AgPS4Zn in I-4, tetragonal / BLYP / calculated largest spacing between adjacent energy levels near the Fermi level 2.579 eV / calculated energy gap between occupied and unoccupied states 2.579 eV [expt.: AgPS4Zn (Pna21): band gap = 2.76 eV (powder, optical gap)]
MgScZnIn in F-43m, (110) surface, 16.8 Å film / PET-OMat-S (machine-learned potential) / surface energy per unit area 0.71 J/m²
SbTe in P-3m1, trigonal, tin substitutional on antimony (Sn(Sb)) (site 1 of 3), 1-in-24 replacement / LDA / calculated energy gap between occupied and unoccupied states 0.000 eV
MgSe2 in C2/m / MACE-MPA-0 (machine-learned potential) / formation energy -0.75 eV per atom
monazite-type AsLaO4, neutral vacant arsenic site (Va(As)), periodic cell with 24 atoms / PBEsol / calculated energy gap between occupied and unoccupied states 0.950 eV
ZnSnO3 (zinc tin oxide) in Pnc2, orthorhombic, (010) slab, film 3.9 angstroms in thickness / MACE-MPA-0+D3(BJ) (machine-learned potential) / surface energy per unit area 1.45 J/m²
(10-10) intermetallic Ni2CuIn2 surface in P-3m1, trigonal, film 10.7 angstroms in thickness / SevenNet-0 (machine-learned potential) / surface energy per unit area 1.35 J/m²
Na2SnGeF4Br2 in Pm / PET-MAD-S 1.6 (machine-learned potential) / average volume per atom 20.2 Å3/atom
Sr5SnSe6 (strontium tin selenide) in C2/m, monoclinic, (010) slab, film 13.1 angstroms in thickness / HSE06 / calculated minimum vertical band gap 2.607 eV
Al3AsInSb3 in Cm, monoclinic / PBEsol (remark: doubtful) / mean electronic dielectric constant ε_∞ 12.91 / n_avg (long-wavelength limit, mean over directions) 3.593
Bi3GaO6 in P21/c, N substituting for O (site 2 of 3), 1 in 24 / LDA / calculated largest spacing between adjacent energy levels near the Fermi level 1.363 eV / calculated energy gap between occupied and unoccupied states 0.304 eV
Rb2NaCrCl6 (rubidium sodium chromium chloride) in Fm-3m, cubic, titanium substitutional on chromium (Ti(Cr)), 1-in-4 replacement / BEEF-vdW / total spin magnetic moment of the cell 10 Bohr magnetons / maximum local spin moment 2.886 Bohr magnetons
(100) intermetallic Mn3Ga2Al surface in Cmmm, orthorhombic, film 7.6 angstroms in thickness / WC / maximum local spin moment 3.412 Bohr magnetons
HgIInTe in P3m1, trigonal / SCAN+rVV10 / average volume per atom 36.4 Å3/atom
intermetallic Y6PtIn2 in P-62m, hexagonal, neutral vacant indium site (Va(In)), 27-atom cell, chemical potentials of the pure elements / LDA (remark: doubtful: it includes the strain energy of another functional's geometry) / defect formation energy 2.84 eV
SrBiVO5 (strontium bismuth vanadium oxide) in P-1, triclinic, neutral vacant vanadium site (Va(V)), periodic cell with 32 atoms / vdW-DF2 / total spin magnetic moment of the cell 1.002 Bohr magnetons / maximum local spin moment 0.334 Bohr magnetons